FeNiO₂ in P4/mmm; PBEsol (remark: without LO-TO splitting); highest zone-center phonon 426 cm-1
Ca₃La₃Sn₂ in Pmmm; PET-MAD-S 1.6 (machine-learned potential) (remark: without LO-TO splitting); highest zone-center phonon 200 cm-1
TiN (titanium mononitride); LDA (remark: without LO-TO splitting); highest zone-center phonon 554 cm-1
LiCd₅O₃F₅ in R3m; SevenNet-l3i5+D3(BJ) (machine-learned potential) (remark: without LO-TO splitting); highest zone-center phonon 574 cm-1
AlIn5SbAs5 in Pm; MACE-MPA-0 (machine-learned potential) (remark: without LO-TO splitting); highest zone-center phonon 328 cm-1
LaYAl₂O₆ in P3m1; MACE-MPA-0 (machine-learned potential) (remark: without LO-TO splitting); highest zone-center phonon 675 cm-1
open-framework Si (Si24) in Cmcm, -2.25% biaxial strain in the (001) plane, other dimensions held; spline MEAM (force field) (remark: without LO-TO splitting); highest zone-center phonon 638 cm-1 [experimental value: unstrained Si (diamond cubic, Fd-3m): highest zone-centre phonon 520 cm⁻¹ (single crystal, micro-Raman)]
LiCaPb₂ in F-43m; PBEsol (remark: without LO-TO splitting); highest zone-center phonon 217 cm-1
Ge₂N₂O in Cmc2₁; MACE-MPA-0 (machine-learned potential) (remark: without LO-TO splitting); highest zone-center phonon 782 cm-1
CsBMo2O8 in P-3m1; PBEsol (remark: without LO-TO splitting); highest zone-center phonon 1013 cm-1
Hg₅Se₄Te in I-4m2, uniaxial strain ε = -1% along [001]; PBEsol (remark: without LO-TO splitting); highest zone-center phonon 164 cm-1
InCu₇O₄ in C2/m, (001) plane strained biaxially by -3%, remaining dimensions unchanged; PBEsol (remark: without LO-TO splitting); highest zone-center phonon 709 cm-1
fluorite-type chromium(II) hydride; PBE (remark: not the ground state; without LO-TO splitting); highest zone-center phonon 1357 cm-1
Ti₂Pt₂GeSi in P-4m2; PBEsol (remark: without LO-TO splitting); highest zone-center phonon 340 cm-1
Fe₃Al (triiron aluminide) in Fm-3m; PBEsol (remark: without LO-TO splitting); highest zone-center phonon 369 cm-1
GaN (gallium(III) nitride); RPBE (remark: without LO-TO splitting); highest zone-center phonon 662 cm-1 [experimental value: highest zone-centre phonon 692 cm⁻¹ (300 K, inelastic x-ray scattering)]
TiBiAl₂O₆ in P4/mmm; LDA (remark: without LO-TO splitting); highest zone-center phonon 956 cm-1
half-Heusler yttrium platinum bismuth, uniaxial strain ε = -2% along [111]; PBE (remark: without LO-TO splitting); highest zone-center phonon 159 cm-1
AuAgSc2 in Fm-3m; PBE (remark: without LO-TO splitting); highest zone-center phonon 205 cm-1
CoCu in P-6m2; EAM (force field) (remark: without LO-TO splitting); highest zone-center phonon 294 cm-1
MgCdZnS₃ in P3m1; PBE (remark: without LO-TO splitting); highest zone-center phonon 358 cm-1
TiNb₃Li₄ in Im-3m; PBEsol (remark: without LO-TO splitting); highest zone-center phonon 486 cm-1
BaGeF₆ (barium fluorogermanate) in R-3m, (0001) plane strained biaxially by +2.4%, remaining dimensions unchanged; PBE (remark: without LO-TO splitting); highest zone-center phonon 581 cm-1
Zr7NiSi8 in Pm; MACE-MPA-0 (machine-learned potential) (remark: without LO-TO splitting); highest zone-center phonon 371 cm-1
Sn6SSe3Te2 in P3m1; MACE-MPA-0 (machine-learned potential) (remark: without LO-TO splitting); highest zone-center phonon 196 cm-1
fluorite-type copper dialuminide; PET-MAD-S 1.6 (machine-learned potential) (remark: without LO-TO splitting); highest zone-center phonon 282 cm-1
CsCl-type MgY; PBE (remark: without LO-TO splitting); highest zone-center phonon 222 cm-1
Ti₄PdPt₃Ge₄ in P-43m; PET-MAD-S 1.6 (machine-learned potential) (remark: without LO-TO splitting); highest zone-center phonon 284 cm-1
Al₃PAs₂ in Imm2, same cell size and shape as Ga₃PAs₂; GFN1-xTB (tight binding) (remark: without LO-TO splitting); highest zone-center phonon 344 cm-1
TiMo in Pm-3m, same cell size and shape as WMo; PBE (remark: without LO-TO splitting); highest zone-center phonon 236 cm-1
SiSn in Pmma, -3% uniaxial deformation along [010], cell otherwise fixed; LDA (remark: without LO-TO splitting); highest zone-center phonon 420 cm-1
PbSnNb₂O₆ in P4/mmm; MACE-MPA-0 (machine-learned potential) (remark: without LO-TO splitting); highest zone-center phonon 472 cm-1